First-principles data

crystal & symmetry & theory & atomic volume [Å^3/atom] & measured \\
\hline
MnCoP & F-43m & DFT-PBE & 12.2 & MnCoP (Pnma): volume 11.68 Å³/atom (diffraction) \\
Rb$_{7}$La$_{2}$Co$_{3}$ & R-3m & DFT (r2SCAN) & 60.5 & - \\